First-principles data

Calculations on LiBa2RuO6 (Fm-3m) with N12 yield a density of states N(E) averaged over approximately EF ± 0.4 eV of 0.581 states/eV per atom and a maximum site-projected spin moment of 0.014 μB. With r²SCAN, we obtain for CaAu2GaAl (P4/nmm) a cell length a of 4.347 angstrom, a lattice constant c of 10.67 angstrom, a calculated density of 8.740 g/cc, an average nearest-neighbor distance ⟨dNN⟩ of 2.705 angstrom and a minimum interatomic distance of 2.525 angstrom. With HSE, we obtain for CoBa₂N₂(010) surface (C2/m) (5.6 Å film) (remark: doubtful: the cells may be in different spin or electronic states, so their differences needn't come from the stated change) a magnetic moment of 0.4 Bohr magnetons per atom. Calculations on Ni₇PdGeSi₇ (Pm) with vdW-DF2 yield a density of states N(E) averaged over approximately EF ± 0.4 eV of 0.294 states/eV per atom. Calculations on Pt₂La₃Ge₄ (C2/m) with PET-OMat-S (machine-learned potential) yield a B0 of 81 GPa. With v2-sregTM, we obtain for Si3C2Ge (Pmn21) a density of states N(E) averaged over approximately EF ± 0.4 eV of 0.111 states/eV per atom. Calculations on NbTa₂O₆ (P4₂/mnm) with GGA-PBEsol yield an atomic volume of 12 Å³ per atom. Calculations on a neutral In-on-Ti antisite (site 4 of 4) in Ti6InBi (Amm2) (32-atom cell, from the pure elements) with mBEEF (remark: doubtful: it includes the strain energy of another functional's geometry) yield a defect formation enthalpy ΔHf of 0.2 eV. With r²SCAN, we obtain for Bi substituting for Se (next to 1 Au and 3 Ni) in AuNi5Se8 (I-4m2) (1 in 16) a cell length a of 7.203 angstrom, a lattice constant c of 10.17 angstrom, an average bond length at the dopant site (4 nearest neighbors) of 2.652 angstrom and a relative change in volume per atom of 1.687 %. Calculations on Hf4Zr2CO2 (C2/m) with DFT-LDA (remark: doubtful: it includes the strain energy of another functional's geometry) yield a ΔHf of -1.6 eV per atom. With GGA-PBEsol, we obtain for a (110)-oriented film of SnNbTiHf (about 12 Å thick) an electron work function of 4.5 eV. With PBEsol+DMFT, we obtain for a neutral Pt vacancy (6-fold site) in MnPt3O6 (Cmmm) (30-atom cell) (remark: not the ground state) a max. long-lived d moment (PM state) of 4.741 μB and a maximum equal-time d-shell moment of 4.769 μB. Calculations on the (010) surface of HfZr2TiN4 (C2/m) (4.7 Å film) with r²SCAN yield an average nearest-neighbor distance ⟨dNN⟩ of 2.106 angstrom, a z_max − z_min of the slab's atomic positions of 3.036 angstrom and a minimum interatomic distance of 2.046 angstrom. With HSE, we obtain for a sulfur-on-oxygen substitution (S_O) (4-fold site) in AgKCO₃ (Ibca) (1 in 12) an energy of substitution of 2.1 eV. Calculations on CuMg₂Ca₂ (R3̄m) with GGA-PBEsol yield a ΔHf of 0.0 eV per atom. With HSE, we obtain for baddeleyite-type TaNO a computed minimum direct band gap of 3.363 eV. In experiments on it, the smallest direct gap is 2.67 eV (powder, optical).